Computed values

At the HSE03 level, the (111) surface plane of carbon (space group #227) (10.3 Å film, hydrogen-capped) shows an electron affinity of 0.66 eV.
At the PBE level, Co2PtNi9 (space group P-3m1) shows an average volume per atom of 11.4 Å^3/atom.
At the r²SCAN level, the (010) surface plane of CSi₄ (space group #12) (3.5 Å film) shows an electronic DOS in a window of about ±0.2 eV centered on the Fermi energy of 0.194 states/eV per atom.
According to PBE, Se substituting for Te (next to 2 Pt and 1 Zr) in ZrPtS2Te2 (space group Pm) (1 in 8) has an electronic DOS in a window of about ±0.4 eV centered on the Fermi energy of 0.234 states/eV per atom.
At the r²SCAN level, a neutral La vacancy in rhombohedral LaOF (space group R-3m) (24-atom cell) shows a theoretical maximum bandgap in the neighbourhood of the Fermi energy of 4.152 eV and a theoretical HOMO-LUMO gap of 0.765 eV.
At the PBE level, Bi substituting for Sn in Si2GeSn (space group P3m1) (1 in 9) shows an electronic DOS in a window of about ±0.4 eV centered on the Fermi energy of 0.149 states/eV per atom.
At the LDA level, zirconium titanate (space group #119) shows a theoretical lowest direct bandgap of 2.514 eV. When ZrTiO4 (alloy, Pbcn) is measured, the band gap is 3.65 eV (diffuse reflectance at room temperature).
According to PET-OMat-S (machine-learned potential), the (100) surface of AgAuTe (space group Cmcm) (6.6 Å film) has an E_surf of -0.02 J/m2.